DFT results

When L10 NiPd [P4/mmm] is calculated with OFR2, the V/N is 12.7 A^3/atom.
We ran HISS on ordered Sc0.2In0.6Ga0.2N [R3m] and found that its V/N is 14.2 A^3/atom.
When Lu2In2GaN5 [R-3m] is calculated with hybrid DFT (HSE06), the V/N is 12.2 A^3/atom.
We ran DFT (PBEsol) on 6H-silicon carbide ((11-20) biaxial strain, ε = +1%) and found that its V/N is 10.5 A^3/atom. As measured, unstrained SiC (6-layer polytype, P63mc) has a volume of 10.36 Å³/atom (diffraction).
When CuCdAlSe3 [Cm] is calculated with DFT (r2SCAN), the V/N is 23.8 A^3/atom.
When ordered Mg0.75Zn0.25Se [R-3m] is calculated with DFT-LDA, the V/N is 19.6 A^3/atom.
When KNaF2 [R-3m] is calculated with SevenNet-0 (machine-learned potential), the V/N is 24.4 A^3/atom.
We ran mBEEF on ordered K0.5Li0.5AlSi [P4mm] and found that its V/N is 22.9 A^3/atom.
When ordered InP0.75Sb0.25 [Amm2] ((100) biaxial strain, ε = -0.75%) is calculated with r²SCAN+D4, the V/N is 27.4 A^3/atom.
We ran OFR2 on Zr2CSb [P63/mmc] and found that its V/N is 17.7 A^3/atom.
We ran MS0 on Ag3Cu [P4/mmm] and found that its V/N is 15.5 A^3/atom.
When ScGaN2 [R3m] is calculated with MACE-MPA-0 (machine-learned potential), the V/N is 13.2 A^3/atom.